According to PBE, PtCeSi2 (space group Cmcm) has a volume of 18.9 Å³/atom. Experiment gives it a volume of 18.99 Å³/atom (diffraction).
At the r²SCAN level, Cs2PbCdBr3Cl3 (space group Pmmm) shows a hole mass (harmonic mean over directions) of 0.259 m_e.
According to PBE, the (11-20) surface of SnGe2Se3 (space group P3m1) (6.0 Å film) (remark: doubtful: it includes the strain energy of another functional's geometry) has a surface energy of 0.30 J/m2.
At the PBEsol level, Al2B4N3P3 (space group Cm) shows a lattice constant a of 14.23 Å, a lattice constant b of 2.874 Å, a lattice constant c of 8.826 Å, a density of 2.491 g/cm³, a mean distance to the nearest neighbour of 1.642 Å and a β of the conventional cell of 120.9 °.
At the PBEsol level, beta-tin nitride shows a volume of 16.6 Å³/atom.
According to AM05, Ge2N2O (space group Cm) has a computed widest gap near the Fermi level of 2.742 eV and a computed gap between filled and empty levels of 2.742 eV.
According to PBE, a Hf-on-Y substitution (HfY) (site 3 of 3) in ScY3O6 (space group R3) (1 in every 9 substituted) (remark: doubtful) has a net spin moment of the cell of 1 μB.
At the r²SCAN level, a 2D slab of Bi3SbSe3Te3 (remark: doubtful) shows an electron affinity of 4.76 eV.
At the PBEsol level, the (100) NiCoHfSi2 surface (space group I-4m2) (film 3.7 angstroms in thickness) shows a density of states within about 0.2 eV of the Fermi level of 0.625 states/eV per atom.
According to PBE+D3(BJ), the (100) Ga2AlN3 surface (space group Imm2) (film 6.3 angstroms in thickness) has an ionization potential of 5.68 eV.
According to HSE06@PBE, the (001) aragonite-type lead carbonate surface (film 12.8 angstroms in thickness) has an electron affinity of 2.32 eV.
According to PBE, the (11-20) surface of Al3As2Sb (space group P3m1) (4.1 Å film) has a computed band gap of 1.86 eV.
At the PBE+D3(BJ) level, a 2D slab of ZrHfSe4 (space group C2/m) (2 monolayers) shows a hole mass (harmonic mean over directions) of 0.176 m_e.
At the LDA level, δ-hafnium nitride shows a density of states within about 0.4 eV of the Fermi level of 0.295 states/eV per atom, a shear modulus (Hill average) of 177.9 GPa, a Young's modulus (Hill average) of 448.0 GPa, an elastic constant C11 of 688.6 GPa, an elastic constant C12 of 121.2 GPa and an elastic constant C44 of 128.9 GPa. Measurements on HfN (Fm-3m) find a shear modulus of 202 GPa (cubic), a Young's modulus of 420 GPa (ceramic, 298 K, 5% porosity), a C11 of 679 GPa (295 K, neutron scattering), a C12 of 119 GPa (295 K, neutron scattering) and a C44 of 150 GPa (295 K, neutron scattering).
According to r2SCAN+D3(BJ), the (101) silver(I,III) oxide surface (space group P4_2/mmc) (film 11.1 angstroms in thickness) has a computed band gap of 0.00 eV. In experiments on bulk AgO (P21/c), the band gap is 1.0 eV (lower end of a quoted experimental range).
According to PBEsol+D3(BJ), AgLaF4 (space group R-3m) (remark: doubtful) has a hole mass (harmonic mean over directions) of 3.323 m_e.
According to PBE, a neutral Li-on-Al antisite (site 1 of 2) in Li2AgAl3O6 (space group C2/m) (36-atom cell) has a largest spin moment on one atom of 0.281 μB.
At the LDA level, MoWSTe3 (space group C2/m) shows a computed band gap of 0.41 eV.
According to PBEsol, TiMg2GeO6 (space group R3) has a bulk modulus of 176 GPa.
According to PET-OMat-S (machine-learned potential), an As-on-S substitution (AsS) (next to 1 Cd and 3 Hg) in HgCdS2 (space group P3m1) (1 in every 18 substituted) has a substitution energy of 1.22 eV.
At the PBEsol level, the (110) half-Heusler NiScSb surface (space group F-43m) (film 4.3 angstroms in thickness) shows an ionization potential of 3.89 eV.
At the HSE06 level, a sheet of Sb2S3 (space group R-3m) (1 layer) shows a computed band gap of 1.17 eV. In the lab, bulk Sb2S3 (orthorhombic) shows a band gap of 1.7 eV (0 K, approximate).
According to revTPSS, a Sr-on-K substitution (SrK) (site 3 of 3) in K5Cl3Br2 (space group R-3m) (20% Sr-doped) (remark: doubtful) has a net spin moment of the cell of 0.111 μB and a largest spin moment on one atom of 0.017 μB.
At the r²SCAN level, the (101) surface of Nb4CoSi (space group P4/mcc) (5.8 Å film) (remark: doubtful: it includes the strain energy of another functional's geometry) shows a surface energy of 2.55 J/m2.